First-principles data

compound & space group & system & functional & remark & net spin moment [μ_B/atom] & experiment \\
\hline
Ga2 Mn1 Ni3 & P3̄m1, trigonal & - & MS-PBEl & - & 0.75 & - \\
theta-manganese mononitride & - & +1.6% (001) biaxial strain & SCAN & - & 0.00 & - \\
Co1 Ni7 & Fm3̄m, cubic & using the CoIr₇ cell parameters & WC & - & 0.87 & - \\
1T-vanadium diselenide & P3̄m1, trigonal & +1.6% (0001) biaxial strain & LDA & - & 0.17 & - \\
ZnCrP2O7 & P1 & - & PBEsol+U & - & 0.36 & - \\
Co1 In1 Mn2 & F4̄3m, cubic & - & HSE06 & not the ground state & 2.62 & saturation moment per atom = 0.475 μB (polycrystal, 5 K, SQUID) \\
Fe1 Ga2 Te4 & P4̄2m, tetragonal & ε_[001] = -1.2%, uniaxial & WC & not the ground state & 0.56 & - \\
Co1 Li4 & I4/m, tetragonal & - & r2SCAN & - & 0.34 & - \\
FeMn4Ni4 & I4/mmm & - & BEEF-vdW & not the ground state; doubtful & 0.05 & - \\
C3 V2 W1 & Amm2, orthorhombic & - & HSE06 & - & 0.29 & - \\
Ge2 Mn1 Se4 & R3̄m, rhombohedral & - & LDA & - & 0.40 & - \\
hexagonal close-packed nickel & - & applied [11̄00]–[112̄0] shear of +3% & LDA (VWN) & - & 0.61 & unstrained Ni (Fm-3m): saturation moment per atom = 0.6 μB (bulk) \\
Cu2 In1 Rh3 & P4/mmm, tetragonal & - & LDA & - & 0.18 & - \\
F6 Nb1 V1 & I4/mmm, tetragonal & ε_[110] = -0.5%, uniaxial & LDA & - & 0.00 & - \\
Ge1 La1 Mn1 & P4/nmm, tetragonal & - & PBEsol & - & 0.61 & - \\
Ge1 S8 V3 & Immm, orthorhombic & - & r2SCAN & - & 0.25 & - \\
Ag1 As1 Cu1 O4 & I4̄, tetragonal & - & HSE06 & doubtful: it relaxed to a cell whose proportions differ from the given one's by over 8% & 0.14 & - \\
Fe2 Pd1 Pt1 & P4/mmm, tetragonal & +1.6% (001) biaxial strain & HISS & doubtful: it relaxed to a cell whose proportions differ from the given one's by over 8% & 1.88 & - \\
Co1 Mn1 Ru1 Sn1 & Pmmm, orthorhombic & - & optB88-vdW & - & 1.01 & - \\
Fe3Ni3Sb2As & P-6 & - & r2SCAN+rVV10 & not the ground state & 0.89 & - \\
Cr1 F6 Zn1 & R3̄, rhombohedral & ε_[0001] = -1.2%, uniaxial & HISS & - & 0.25 & - \\
CaCoAuGe2 & F222 & - & optB86b-vdW & - & 0.26 & - \\
Br6 Ni1 Pt1 & R3̄, rhombohedral & - & r2SCANh & not the ground state & 0.25 & - \\
Cu1 Ni7 & Fm3̄m, cubic & - & PBEsol & - & 0.48 & - \\
elpasolite Cs₂KCuF₆ & - & -0.8% (111) biaxial strain & WC & - & 0.20 & - \\
Al4 Ge3 Mn4 Si1 & I4mm, tetragonal & - & HSE06 & - & 1.16 & - \\
Fe2 Se1 Ta2 Te5 & Pm, monoclinic & - & rVV10 & - & 0.39 & - \\
ferrous pyrophosphate (Fe₂P₂O₇) & C2/m, monoclinic & - & PBEsol+U & - & 0.73 & - \\
Co2 Fe3 Zr1 & Imm2, orthorhombic & - & r2SCAN & - & 1.77 & - \\
Co1 Fe2 Zn1 & P4mm, tetragonal & - & WC & - & 1.58 & - \\
Co1 Li3 O4 & Cmmm, orthorhombic & using the Li₃IrO₄ cell parameters & OFR2 & - & 0.25 & - \\
Co1 Cu1 & Pm3̄m, cubic & - & HISS & - & 1.20 & - \\